Q: What does PBEsol give for M'-gadolinium tantalate?
A: The lattice constant a is 5.155 Å, the lattice constant b is 5.476 Å and the lattice constant c is 5.336 Å.
When it is measured, a = 5.17 Å (on the paper's own axes).

Q: What does HSE06@PBE give for a slab model of the (11$\bar{2}$0) surface of potassium bismuth sulfide (KBiS$_{2}$) (approximately 10 Å thick, with Na on the outermost K sites)?
A: The ionization energy is 5.21 eV.

Task: estimate the PBEsol result for the (100) face of Ru$_{3}$RhCo$_{2}$Al$_{6}$ (P2/m, monoclinic) (film thickness 18.6 Å).
Answer: work function 4.85 eV

Task: estimate the LDA result for CoNi$_{2}$Si$_{6}$ (Immm, orthorhombic) (remark: doubtful: it includes the strain energy of another functional's geometry).
Answer: formation energy -0.46 eV per atom